Calculated properties

crystal  symmetry  system  method  result  observed
C6H16O4P2  P-1, No. 2  at 4 GPa  HSE06+D3  cell length a 4.555 Å; lattice parameter b 6.120 Å; unit cell dimension c 8.145 Å; mass density 1.706 g/cm3; ⟨dNN⟩ 1.116 Å; shortest C–neighbor distance in the first coordination shell 1.090 Å  C6H16O4P2 (P-1): a = 5.109, b = 6.242, c = 8.88 Å (single crystal, 294.2 K, single-crystal X-ray diffraction, on the paper's own axes)
LiNaRaSe4Sn  I-4, No. 82  -  HSE06  cell length a 7.372 Å; unit cell dimension c 8.652 Å; mass density 4.877 g/cm3; ⟨dNN⟩ 2.702 Å; shortest Ra–neighbor distance in the first coordination shell 3.468 Å; maximum first-shell Ra–neighbour separation r_max 3.547 Å  -